ordered HfS₁.₅Se₀.₅ [C2/m] was studied in r²SCAN+D3(BJ) (remark: without LO-TO splitting), where its ω_max(Γ) equals 324 cm^-1.
Within r²SCAN, ZnGa₂SiAs₄ [I-42m] (-2% equibiaxial strain in (100)) (remark: without LO-TO splitting) is found to have an ω_max(Γ) of 397 cm^-1.
Within LDA, scandium bismuth sulfide (Sc₃Bi₂S) [Immm] (remark: without LO-TO splitting) is found to have an ω_max(Γ) of 307 cm^-1.
Within r²SCAN+D3(BJ), IF₃ [Cmc2₁] (remark: doubtful; without LO-TO splitting) is found to have an ω_max(Γ) of 610 cm^-1.
Within r²SCAN, manganese germanide (Mn₂Ge) [P6₃/mmc] ([0001], [11-20] shear strain component = +4.5%) (remark: without LO-TO splitting) is found to have an ω_max(Γ) of 278 cm^-1.
V₂CuRuNi₂Ga₂ [C222] was studied in HSE06 (remark: without LO-TO splitting), where its ω_max(Γ) equals 295 cm^-1.
MgCd₂S₂Se [Imm2] (at 1 GPa) was studied in PET-MAD-S 1.6+D3(BJ) (machine-learned potential) (remark: without LO-TO splitting), where its ω_max(Γ) equals 356 cm^-1.
zinc yttrium carbide (ZnY₃C) [Pm-3m] was studied in PBEsol (remark: without LO-TO splitting), where its ω_max(Γ) equals 258 cm^-1.
Within HSE06, zinc tin oxide (Zn₂SnO₄) [Cmmm] (remark: without LO-TO splitting) is found to have an ω_max(Γ) of 676 cm^-1. As measured, Zn2SnO4 (inverse spinel, Fd-3m) has a highest zone-centre phonon of 667 cm⁻¹ (ceramic, 300 K, Raman spectroscopy).
ZnTeO₄ [P2/c] (+3.6% equibiaxial strain in (010)) was studied in PBEsol (remark: without LO-TO splitting), where its ω_max(Γ) equals 713 cm^-1.
Within r²SCAN, magnesium cadmium mercury selenide (MgCd₂HgSe₄) [I-42m] (-2.4% equibiaxial strain in (001)) (remark: without LO-TO splitting) is found to have an ω_max(Γ) of 296 cm^-1.
Within r²SCAN, Mg3Ti2 [R-3m] (remark: without LO-TO splitting) is found to have an ω_max(Γ) of 305 cm^-1.